DFT results

According to r2SCAN+rVV10, Au₂HgIn [#59] has a shear modulus of elasticity of 16 GPa and an E of 44 GPa.
According to GGA-PBEsol, Zr₃O [#191] has a shear modulus of elasticity of 75 GPa and an E of 190 GPa.
According to r²SCAN, Tb6CrTe2 [P-62m] has a shear modulus of elasticity of 29 GPa and an E of 75 GPa.
At the r²SCAN level, MgB2C2 [Cmce] shows a shear modulus of elasticity of 112 GPa and an E of 274 GPa.
According to r2SCAN+rVV10, NaBi₂InSe₄ [#166] has a shear modulus of elasticity of 23 GPa and an E of 59 GPa.
In the lab, Sr2RuO4 (I4/mmm) shows a shear modulus of 66.79 GPa (single crystal, 295 K). At the r²SCAN level, layered perovskite SRO214 shows a shear modulus of elasticity of 78.1 GPa and an E of 199 GPa.
At the r²SCAN level, Mo₂Si [#140] shows a shear modulus of elasticity of 129 GPa and an E of 333 GPa.
According to r2SCAN+U, Li₃Mn(CO₃)₂(O₂) [#2] has a shear modulus of elasticity of 26 GPa and an E of 67 GPa.